Calculated properties

[PET-MAD-S 1.6 (machine-learned potential)] Be₄TeSe₃ (space group P4̄3m, no. 215): energy of mixing from BeTe and BeSe in the F-43m structure = 32.09 meV/atom
[WC] Pt₂Ge (space group P31m, no. 157), Ga_Ge defect (site 2 of 2), 1 in 9 (remark: doubtful: it includes the strain energy of another functional's geometry): substitution energy = -0.30 eV
[PET-OMat-S (machine-learned potential)] Sb₂O₅ (space group C2/c, no. 15), As_Sb defect, 1 in 8: substitution energy = 1.27 eV
[GGA-PBE] TiW₇ (space group P2/m, no. 10), neutral Ti_W defect (site 2 of 4), 32-atom cell, Ti-rich: defect formation energy = 0.01 eV
[SCAN] CsRbPtI₆ (space group F4̄3m, no. 216): calculated band gap = 0.61 eV
[mBJ] KCu₃O₂ (space group R3̄m, no. 166): calculated band gap = 1.66 eV
[HSE06@PBE] Ga₃AlO₆ (space group R3, no. 146): calculated widest gap near the Fermi level = 4.668 eV, calculated gap between filled and empty levels = 4.668 eV [experimental value: Al0.5Ga1.5O3 (alloy, monoclinic beta, C2/m): band gap 5.15 eV (film, XPS energy loss onset)]
[PET-OMat-S+D3(BJ) (machine-learned potential)] Ga₄Te₂SeS (space group P3m1, no. 156), Zn_Ga defect (site 1 of 4), 1 in 16: substitution energy = 0.21 eV